NiCoSi2 (P4/mmm); PBE; mean atomic volume: 11.0 Å3/atom
rhombohedral C3Si3N8 (No. 166); PET-MAD-S 1.6+D3(BJ) (machine-learned potential); mean atomic volume: 6.8 Å3/atom
orthorhombic ZnHgSeTe (No. 25), -0.5% isotropic strain within the (100) plane; SevenNet-0 (machine-learned potential); mean atomic volume: 29.9 Å3/atom
TaNiSi2 (P4/mmm); MACE-MPA-0 (machine-learned potential); mean atomic volume: 13.4 Å3/atom
tetragonal KCuNbN2 (No. 115); SevenNet-0 (machine-learned potential); mean atomic volume: 17.3 Å3/atom
monoclinic HfPtSe2Te2 (No. 10); PBEsol; mean atomic volume: 24.2 Å3/atom
rock-salt TiC (No. 225); LAK; mean atomic volume: 10.4 Å3/atom [lab value: volume = 10.13 Å³/atom (diffraction)]
tetragonal TlAl2CSb (No. 99); rev-vdW-DF2; mean atomic volume: 22.6 Å3/atom
trigonal InGa3S4 (No. 156); PET-OMAD-S+D3(BJ) (machine-learned potential); mean atomic volume: 21.2 Å3/atom
cubic Cs2LiInCl6 (No. 225); vdW-DF-C09; mean atomic volume: 26.8 Å3/atom [lab value: Cs2LiInCl6 (R-3m): volume = 28.02 Å³/atom (diffraction)]
ZrTiO4 (I-4m2), +1.5% uniaxial strain along [001]; rigid-ion Morse (force field); mean atomic volume: 13.0 Å3/atom
C15 ZrNi2; PBEsol; mean atomic volume: 13.5 Å3/atom [lab value: volume = 13.84 Å³/atom (diffraction)]
monoclinic KAgV2O6 (No. 15); PBE+U; mean atomic volume: 16.1 Å3/atom
orthorhombic Ta2O5 (No. 65), uniaxial [001] strain of +1.5%; PBE; mean atomic volume: 14.2 Å3/atom [lab value: unstrained Ta2O5 (Pmmm): volume = 12.73 Å³/atom (diffraction)]
Ba2TiSnO6 (P4/mmm); MACE-MPA-0 (machine-learned potential); mean atomic volume: 13.8 Å3/atom
trigonal Pb2Sc2Se5 (No. 164), P-3m1 configuration, 29% heteroatomic pairs; rev-vdW-DF2; mean atomic volume: 26.4 Å3/atom